{"formula": "Zr4C5", "sg": "I4/m", "xc": "HSE06 hybrid DFT", "calculated band gap [eV]": 0.00}
{"formula": "Tl2Ga2AlAs5", "sg": "R3m", "xc": "HSEsol", "calculated band gap [eV]": 0.00}
{"formula": "GaTaO4", "sg": "Cmmm", "case": "+3% uniaxial strain along [010], other dimensions held", "experimental value": "unstrained GaTaO4 (P2/c): band gap 4.61 eV (powder, diffuse reflectance)", "xc": "HSE06 hybrid DFT", "calculated band gap [eV]": 3.71}
{"formula": "YPd5Sb", "sg": "P4/mmm", "xc": "v2-sregTM", "calculated band gap [eV]": 0.00}